Simulation summary

Experimentally, Ag8SnSe6 (Pmn21) has a band gap of 0.82 eV. Within evGW0, Ag8SnSe6 in Pmn21 (geometry optimized with r2SCAN) (remark: it relaxed far from the starting structure) is found to have a calculated direct gap Eg^dir of 0.98 eV.
Measurements on DyVO4 (I41/amd) find a band gap of 3.65 eV (powder, diffuse reflectance). DyVO4 in I41/amd (geometry optimized with r2SCAN) was studied in G0W0 from HSE06 (remark: 4f levels left out), where its calculated direct gap Eg^dir equals 5.25 eV.
As measured, CuSbS2 (Pnma) has a smallest direct gap of 1.6 eV (300 K, optical absorption). Within G0W0 from PBE, chalcostibite CuSbS2 (geometry: r2SCAN-rVV10) is found to have a calculated direct gap Eg^dir of 1.61 eV.
Within HSE06 hybrid DFT, Ca5Cu6O12 in P2/c is found to have a calculated direct gap Eg^dir of 1.26 eV.
Within G0W0 from r2SCAN, plus r2SCAN's shift by spin-orbit coupling, argyrodite-type Ag7AsS6 (geometry optimized with r2SCAN) is found to have a calculated direct gap Eg^dir of 1.63 eV.
Within HSE06 hybrid DFT, Sr4AsSe2 in Cmcm is found to have a calculated direct gap Eg^dir of 0.64 eV.
Pb2VO2(SeO3)2Cl in P21 (geometry optimized with r2SCAN) was studied in G0W0 from r2SCAN, where its calculated direct gap Eg^dir equals 3.08 eV.
Experiment gives Cu2ZnSiS4 (Pmn21) a smallest direct gap of 3.32 eV (wurtz-stannite, 300 K) and a band gap of 3.04 eV (orthorhombic, wurtzite-derived). Within GW (G0W0 from r2SCAN), Cu2ZnSiS4 in Pmn21 is found to have a calculated direct gap Eg^dir of 2.76 eV, a calculated E_gap with SO coupling of 2.76 eV and a calculated lowest direct energy gap with spin–orbit effects of 2.76 eV.